Computed values

The (100) surface of orthorhombic HInO₂ in Pmn2₁ (11.7 Å thin film) was studied in DFT (PBE), where its ionization potential equals 6.34 eV.

Within DFT (PBEsol), Sb_Ge in zinc-blende Si₀.₅Ge₀.₅ in F4̄3m (sublattice concentration 1/16) is found to have a lattice constant a of 5.577 Å, a mean distance from the doped site to its 4 nearest neighbours of 2.578 Å and a change in volume per atom of 1.106 %.

The (100) surface of orthorhombic CoMnAs₂ in Pmn2₁ (6.9 Å thin film) was studied in DFT (PBE), where its mean distance to the nearest neighbour equals 2.335 Å, its distance between the film's outermost nuclei equals 5.575 Å and its shortest distance between two atoms equals 2.246 Å.

MgCu2 in Fd-3m was studied in EAM (force field), where its volume equals 15.2 Å³/atom. Measurements on it find a volume of 14.42 Å³/atom (diffraction).

trigonal AuAgSn₂ in P3̄m1 was studied in DFT-LDA, where its lattice constant a equals 4.292 Å, its lattice constant c equals 5.486 Å, its density equals 10.29 g/cm³, its mean distance to the nearest neighbour equals 2.775 Å and its shortest distance between two atoms equals 2.743 Å.

monoclinic PtAu₅ in C2/m was studied in DFT (PBE), where its lattice constant a equals 14.94 Å, its lattice constant b equals 2.972 Å, its lattice constant c equals 4.990 Å, its density equals 18.66 g/cm³, its mean distance to the nearest neighbour equals 2.887 Å and its β of the conventional cell equals 108.7 °.

Ga4Te3SSe2 in P1 was studied in DFT (PBEsol), where its electron effective mass equals 0.22 m_e.

rock-salt stannous selenide in Fm3̄m was studied in DFT (PBEsol), where its volume equals 26.2 Å³/atom. When it is measured, the volume is 27.27 Å³/atom (diffraction).